| Compound | Space group | Functional | Theoretical VBM–CBM gap [eV] | measured |
|---|---|---|---|---|
| CdBeS2 | Pna21, orthorhombic | r²SCAN | 3.04 | - |
| Sr3Cu2Fe2O5Se2 | I4/mmm | r²SCAN | 0.60 | - |
| thorium nitride chloride (ThNCl) | P4/nmm, tetragonal | r²SCAN | 2.82 | band gap = 3.79 eV (UV-vis diffuse reflectance) |
| NiPt3O6 | Cmmm, orthorhombic | r2SCAN+U | 0.48 | - |